Simulation summary

According to DFT (PBEsol), TiNiSi$_{2}$ (P4/mmm) (remark: without LO-TO splitting) has a highest zone-center phonon of 410 cm⁻¹.

At the DFT (r2SCAN) level, ThRu$_{3}$Si$_{2}$ (P6/mmm) ((11$\bar{2}$0) in-plane biaxial strain of +3%) shows a lattice constant a of 5.737 Å, a lattice constant c of 3.667 Å, a density of 9.667 g/cm³, a mean distance to the nearest neighbour of 2.578 Å, a shortest distance from Th to its first shell of neighbours of 3.229 Å and a longest distance from Th to its first shell of neighbours of 3.667 Å.

At the SevenNet-0 (machine-learned potential) level, SnMgO2 (Cm) (remark: doubtful: it includes the strain energy of another functional's geometry) shows a formation energy of -1.84 eV per atom.

According to PET-OMat-S (machine-learned potential), LuGdTe$_{2}$ (R$\bar{3}$m) has a formation energy of -1.27 eV per atom.

According to DFT (PBEsol), cinnabar-type HgTe has an elastic Debye temperature of 138.5 K. In the lab, HgTe (F-43m) shows a Debye temperature of 138 K.

According to DFT (PBE), Al$_{3}$P$_{2}$As (P3m1) has a static dielectric constant of 10.8.

At the DFT (PBE) level, MnNiP (P$\bar{6}$2m) ((11$\bar{2}$0) in-plane biaxial strain of +1.6%) shows a density of states within about 0.2 eV of the Fermi level of 0.582 states/eV per atom, a spin polarisation near the Fermi level of -59.97 % and a largest spin moment on one atom of 2.321 μB.

According to DFT (PBE), CaPd$_{2}$As$_{2}$ (I4/mmm) has a formation energy of -0.73 eV per atom.

According to DFT (PBEsol), PbZnSe$_{2}$ (P3m1) has a formation energy of -0.43 eV per atom.

According to PBE+D3(BJ), Mg2SnSiO6 (R3) (remark: doubtful) has a hole mass (harmonic mean over directions) of 2.116 m_e.

According to CHGNet 0.3.0+D3(BJ) (machine-learned potential), CsKMnF$_{4}$ (I4mm) has a bulk modulus of 37 GPa.

According to DFT (PBEsol), Pb$_{3}$Ti$_{2}$SnO$_{9}$ (Pm) ((001) in-plane biaxial strain of +2%) has a volume of 13.2 Å³ per atom.

At the PBE+D3(BJ) level, Ru$_{2}$ClBr$_{5}$ (Amm2) (under uniaxial strain of -1% in the [100] direction) shows a density of states within about 0.2 eV of the Fermi level of 0.716 states/eV per atom, an energy relative to the unstrained cell of 0.527 meV/atom and a uniaxial stress, positive in tension of -0.863 GPa.

According to DFT (PBE), AgCuAl$_{2}$ (Pmm2) (under uniaxial strain of +1.5% in the [001] direction) has a density of states within about 0.2 eV of the Fermi level of 0.266 states/eV per atom, a mean Fermi velocity of 8.289 10⁵ m/s, an energy relative to the unstrained cell of 0.766 meV/atom and a uniaxial stress, positive in tension of 1.196 GPa.

At the DFT (r2SCAN) level, Pd$_{4}$SiGe$_{3}$ (Pm) shows a lattice constant a of 5.761 Å, a lattice constant b of 3.512 Å, a lattice constant c of 6.255 Å, a density of 8.815 g/cm³, a mean distance to the nearest neighbour of 2.480 Å and a β of the conventional cell of 90.06 °.

According to PBEsol+D3(BJ), CdZnSeTe (P3m1) has a calculated band gap of 0.53 eV.

According to DFT-LDA, wurtzite CuI (P6$_{3}$mc) has an energy relative to the P-3m1 structure of 43.76 meV/atom.

According to DFT (PBEsol), Sr$_{2}$WReO$_{6}$ (Fm$\bar{3}$m) has a density of states within about 0.2 eV of the Fermi level of 0.301 states/eV per atom.

According to DFT (PBE), LiHg (P-6m2) has a volume of 20.6 Å³ per atom. In the lab, LiHg (Pm-3m) shows a volume of 17.76 Å³/atom (diffraction).

According to DFT (PBEsol), NaYGe2O6 (P4/mmm) (at 4 GPa) has a change in volume of -1.905 %.

At the vdW-DF-C09 level, WMoO$_{6}$ (Pmc2$_{1}$) ((001) in-plane biaxial strain of +1%) shows an electron effective mass of 0.90 electron masses.

According to GW (G0W0@PBE), Ga3AlN4 (Pm) has a calculated band gap of 3.41 eV. As measured, Al0.25Ga0.75N (alloy, amorphous) has an optical gap of 4.1 eV (film, from transmission cutoff near 300 nm, UV-visible transmission).

At the r2SCAN+D3(BJ) level, Cs$_{2}$SiF$_{6}$ (Fm$\bar{3}$m) (under uniaxial strain of -2% in the [111] direction) shows a lowest optical phonon at the zone centre (negative if imaginary) of 68.63 cm⁻¹, a mean electronic relative permittivity of 1.994, a long-wavelength refractive index (mean over directions) of 1.412 and a birefringence (extraordinary less ordinary index) of 0.000. When unstrained Cs2SiF6 (Fm-3m) is measured, the refractive index is 1.39 (at 589.3 nm).

According to WC, a sheet of VS2 (remark: without LO-TO splitting) has a highest zone-center phonon of 440 cm⁻¹.